Computed values

ordered GeS₀.₅Te₀.₅ (Cm)
functional: DFT (PBEsol)
unit cell dimension a: 7.090 Å
unit-cell parameter b: 3.975 Å
c: 6.800 Å

zinc-blende GaBi
functional: DFT (PBEsol)
unit cell dimension a: 6.327 Å
D_calc: 7.311 g/cm3
mean nearest-neighbor separation: 2.739 Å
minimum nearest-neighbour distance: 2.739 Å

ordered In₀.₅Ga₀.₅N (P3m1)
functional: DFT (PBE)
unit cell dimension a: 3.398 Å
c: 16.68 Å

Si2N2O (Cmc21)
functional: DFT (PBE)
unit cell dimension a: 8.966 Å
unit-cell parameter b: 5.548 Å
c: 4.896 Å
lab value: a = 8.891, b = 5.478, c = 4.83 Å (diffraction, on the paper's own axes)

Al, substitutional zinc dopant, 1 in 27
functional: DFT (r2SCAN)
unit cell dimension a: 3.986 Å
average distance from the impurity site to the 12 nearest atoms: 2.813 Å
volume change per atom: -0.205 %

Ti4AlN3 (P63/mmc), Cl substituting for N (site 2 of 2), 16.7% Cl
functional: DFT (PBEsol)
unit cell dimension a: 2.985 Å
c: 24.58 Å
average distance from the impurity site to the 6 nearest atoms: 2.657 Å
volume change per atom: 7.278 %

FeCo₂Pd (P4mm)
functional: DFT (PBE)
unit cell dimension a: 2.636 Å
c: 7.119 Å
D_calc: 9.407 g/cm3
mean nearest-neighbor separation: 2.502 Å
minimum nearest-neighbour distance: 2.424 Å

CdSnO₃ (R32), niobium dopant on a tin site, 1 in 8
functional: DFT (PBEsol)
unit cell dimension a: 5.583 Å
c: 14.43 Å
average distance from the impurity site to the 6 nearest atoms: 2.013 Å
volume change per atom: 0.826 %

Hf₂ZrNb₂S₁₀ (P1)
functional: r2SCAN+D3(BJ)
unit cell dimension a: 3.528 Å
unit-cell parameter b: 5.855 Å
c: 15.41 Å

Ba₃ZrTi₂O₉ (Cmm2)
functional: DFT (PBEsol)
unit cell dimension a: 5.684 Å
unit-cell parameter b: 17.06 Å
c: 4.141 Å

LiNiAl₂ (Fm3̄m)
functional: DFT (PBE)
unit cell dimension a: 5.896 Å
D_calc: 3.875 g/cm3
mean nearest-neighbor separation: 2.553 Å
minimum nearest-neighbour distance: 2.553 Å

ordered In₀.₂₅Ga₀.₂₅Al₀.₅N (P4̄2m), zinc dopant on a gallium site, under +1% of biaxial strain in the (001) plane, 1 in 4
functional: DFT (PBEsol)
unit cell dimension a: 4.607 Å
c: 4.516 Å
average distance from the impurity site to the 4 nearest atoms: 2.043 Å
volume change per atom: 0.540 %